First-principles data

Q: What does DFT-LDA give for ordered Ge₀.₅Si₀.₅O₂ [#9]?
A: The calculated E_g is 4.54 eV.

Task: estimate the GGA-PBEsol result for Al₃PAs₂ [#44].
Answer: m_h* (harmonic average over directions) 0.271 mₑ, Voigt–Reuss–Hill shear modulus 41.48 GPa, VRH Young's modulus 105.5 GPa, Poisson's ratio (Voigt–Reuss–Hill average) 0.272 and empirically estimated Vickers hardness 6.263 GPa

Q: What does vdW-DF-C09 give for Au₃Cu₃Sn₂ [#25]?
A: The average volume per atom is 16.6 A^3/atom.

Task: estimate the AM05 result for matlockite (PbFCl) (at 2 GPa).
Answer: electron band mass 0.41 mₑ

Q: What does HSE06@PBE give for ordered Na₀.₅Li₀.₅O [#194]?
A: The calculated direct gap E_g,dir is 4.428 eV.

Q: What does DFT-LDA give for TiSiC₂ [#156] (+1.2% biaxial strain in the (0001) plane)?
A: The calculated direct gap E_g,dir is 1.042 eV.

Task: estimate the GGA-PBE result for GeWO5 [I4mm].
Answer: average volume per atom 16.4 A^3/atom

Task: estimate the r²SCAN result for W (tungsten) [#229].
Answer: electronic density of states near the Fermi level (within about 0.2 eV) 0.392 states/eV per atom, mean Fermi velocity ⟨v_F⟩ 8.519 10⁵ m/s, Voigt–Reuss–Hill shear modulus 160.5 GPa, VRH Young's modulus 412.5 GPa, elastic stiffness coefficient c11 552.0 GPa and elastic stiffness coefficient c12 204.3 GPa
Experiment gives W (Im-3m) a shear modulus of 148 GPa (drawn), a Young's modulus of 410 GPa (bcc), a C11 of 501 GPa (bcc) and a C12 of 198 GPa (cubic, single crystal, 293 K).

Q: What does PBE+D3(BJ) give for ordered AlSe₀.₅S₀.₅ [#187]?
A: The elastic stiffness coefficient c13 is 9.54 GPa, the elastic stiffness coefficient c33 is 36.18 GPa and the elastic stiffness coefficient c44 is 9.14 GPa.

Q: What does PBE+SOC give for cubic perovskite BaMoO₃ (+3% biaxial strain in the (110) plane, other dimensions held)?
A: The electronic density of states near the Fermi level (within about 0.2 eV) is 0.415 states/eV per atom.

Q: What does GGA-PBEsol give for 15R-silicon carbide (-0.5% biaxial strain in the (0001) plane)?
A: The average volume per atom is 10.2 A^3/atom.
In the lab, unstrained SiC (P3m1) shows a volume of 10.34 Å³/atom (diffraction).

Q: What does r²SCAN give for tetragonal lead titanate (-3.6% biaxial strain in the (110) plane, other dimensions held)?
A: The calculated E_g is 1.93 eV.